DFT results

C15 ZrV2 by PBE -> density of states within about 0.2 eV of the Fermi level 2.063 states/eV per atom, shear modulus (Hill average) 8.72 GPa, Young's modulus (Hill average) 25.64 GPa, elastic constant C11 154.8 GPa, elastic constant C12 131.9 GPa, elastic constant C44 7.26 GPa [expt.: Young's modulus 54.5 GPa (resonant ultrasound spectroscopy)]
Zr5C2O3 in R-3m, rhombohedral, lattice fixed to that of Zr5C2N3 by WC -> density of states within about 0.2 eV of the Fermi level 0.415 states/eV per atom
MoSbS3 in P3m1, trigonal by rSCAN -> density of states within about 0.2 eV of the Fermi level 0.436 states/eV per atom
IrPd2Au3 in C2/m, -2.4% biaxial strain in the (100) plane by PBE -> density of states within about 0.2 eV of the Fermi level 0.840 states/eV per atom